Computed values

[r2SCAN] Au6Si (P4/mmm), Pt substituting for Au (site 2 of 3), 1 in 24: cell parameter a = 4.170 Å, c lattice constant = 7.059 Å, average distance from the impurity site to the 12 nearest atoms = 2.913 Å, atomic volume change ΔΩ/Ω0 = -0.535 %
[r2SCAN] monoclinic Hf₂Ni₃Cu₄ (C2/m, monoclinic): cell parameter a = 4.736 Å, cell parameter along the b axis = 8.166 Å, c lattice constant = 6.287 Å
[r2SCAN] orthorhombic Cd₂SnO₄, copper-for-tin substitution (Cu_Sn), 1 out of 4: cell parameter a = 5.577 Å, cell parameter along the b axis = 9.806 Å, c lattice constant = 3.171 Å, average distance from the impurity site to the 6 nearest atoms = 1.983 Å, atomic volume change ΔΩ/Ω0 = -2.358 %
[r2SCAN] tetragonal AuCu₂InS₄ (I4̄2m, tetragonal): cell parameter a = 5.434 Å, c lattice constant = 11.04 Å
[PBEsol] tetragonal Ti₂Ir₂Co₂ZnIn (P4̄m2, tetragonal), germanium-for-indium substitution (Ge_In), 1 out of 4: cell parameter a = 4.264 Å, c lattice constant = 6.009 Å, average distance from the impurity site to the 8 nearest atoms = 2.563 Å, atomic volume change ΔΩ/Ω0 = -1.168 %
[r2SCAN] cubic ScAgZnAl (F4̄3m, cubic): cell parameter a = 6.468 Å
[PBEsol] PdAg2F5 (C2/c): cell parameter a = 10.87 Å, cell parameter along the b axis = 5.481 Å, c lattice constant = 8.219 Å, mass density = 6.125 g/cm3, mean nearest-neighbour distance = 2.075 Å, β angle of the conventional unit cell = 112.5 degrees
[r2SCAN] HfMoSn2Se8, sheet: cell parameter a = 7.405 Å, cell parameter along the b axis = 13.39 Å, height difference Δz between the highest and lowest atoms = 3.209 Å
[r2SCAN] tetragonal Sr₃SiO₅ (P4/ncc, tetragonal): cell parameter a = 6.957 Å, c lattice constant = 10.79 Å [expt.: a = 6.952, c = 10.76 Å (diffraction)]
[PBEsol] tetragonal MnNi₂Cu (I4/mmm, tetragonal): cell parameter a = 3.594 Å, c lattice constant = 6.826 Å, mass density = 8.885 g/cm3, mean nearest-neighbour distance = 2.478 Å, shortest interatomic distance = 2.478 Å
[r2SCAN] monoclinic Hf₆TiC₅N₂ (Cm, monoclinic): cell parameter a = 5.605 Å, cell parameter along the b axis = 3.236 Å, c lattice constant = 18.55 Å
[r2SCAN] tetragonal Ti₂Ag (I4/mmm, tetragonal), ruthenium-for-silver substitution (Ru_Ag), 1 out of 9: cell parameter a = 2.988 Å, c lattice constant = 11.32 Å, average distance from the impurity site to the 12 nearest atoms = 2.870 Å, atomic volume change ΔΩ/Ω0 = -1.423 %
[r2SCAN] wurtzite-stannite MgCu₂SiSe₄, lead-for-copper substitution (Pb_Cu), 1 out of 8: cell parameter a = 7.892 Å, cell parameter along the b axis = 6.943 Å, c lattice constant = 6.656 Å, average distance from the impurity site to the 4 nearest atoms = 2.928 Å, atomic volume change ΔΩ/Ω0 = 3.776 %
[r2SCAN] tetragonal Mn₂ZnAl (P4/mmm, tetragonal): cell parameter a = 3.848 Å, c lattice constant = 3.680 Å, mass density = 6.163 g/cm3, mean nearest-neighbour distance = 2.662 Å, Mn–neighbour distance averaged over the 12 closest atoms = 2.682 Å
[r2SCAN] LaGe2TaO8 (I-4), Ba substituting for La, 1 in 4: cell parameter a = 4.898 Å, c lattice constant = 11.95 Å, average distance from the impurity site to the 8 nearest atoms = 2.741 Å, atomic volume change ΔΩ/Ω0 = 5.643 %
[r2SCAN] cubic Mn₂CoAl (F4̄3m, cubic), tungsten-for-cobalt substitution (W_Co), 1 out of 8 (remark: doubtful): cell parameter a = 5.934 Å, average distance from the impurity site to the 8 nearest atoms = 2.657 Å, atomic volume change ΔΩ/Ω0 = 1.398 %
[r2SCAN] Cu3N (Pm-3m), Hg substituting for Cu, 1 in 24: cell parameter a = 3.801 Å, average distance from the impurity site to the 2 nearest atoms = 2.663 Å, atomic volume change ΔΩ/Ω0 = 0.933 %
[r2SCAN] rhombohedral BaPdZnAl (R3m, rhombohedral): cell parameter a = 4.386 Å, c lattice constant = 17.92 Å, mass density = 5.609 g/cm3, mean nearest-neighbour distance = 2.775 Å, shortest interatomic distance = 2.551 Å
[r2SCAN] tetragonal La₄SbTe₇ (P4̄m2, tetragonal): cell parameter a = 4.526 Å, c lattice constant = 18.83 Å
[r2SCAN] Zn2Mo3O8 (P63mc), Sn substituting for Zn (4-fold site), 1 in 4 (remark: doubtful: this method may have relaxed the cell to another structure than the given one): cell parameter a = 5.769 Å, c lattice constant = 10.57 Å, average distance from the impurity site to the 4 nearest atoms = 1.940 Å, atomic volume change ΔΩ/Ω0 = 2.371 %
[r2SCAN] triclinic SrV₂P₄O₁₄ (P1̄, triclinic): cell parameter a = 4.812 Å, cell parameter along the b axis = 7.138 Å, c lattice constant = 7.871 Å
[PBEsol] tetragonal Mn₂AlSi (P4/mmm, tetragonal), gallium-for-silicon substitution (Ga_Si), 1 out of 8: cell parameter a = 2.879 Å, c lattice constant = 5.607 Å, average distance from the impurity site to the 8 nearest atoms = 2.440 Å, atomic volume change ΔΩ/Ω0 = 0.850 %
[r2SCAN] tetragonal V₂Pt₃ (I4/mmm, tetragonal), palladium-for-platinum substitution (Pd_Pt) (next to 8 Pt and 4 V), 1 out of 15: cell parameter a = 2.708 Å, c lattice constant = 19.43 Å, average distance from the impurity site to the 12 nearest atoms = 2.760 Å, atomic volume change ΔΩ/Ω0 = -0.106 %
[r2SCAN] orthorhombic V₃C (Cmcm, orthorhombic), niobium-for-vanadium substitution (Nb_V) (15-fold site), 1 out of 18: cell parameter a = 2.999 Å, cell parameter along the b axis = 8.546 Å, c lattice constant = 6.819 Å, average distance from the impurity site to the 15 nearest atoms = 2.712 Å, atomic volume change ΔΩ/Ω0 = 1.861 %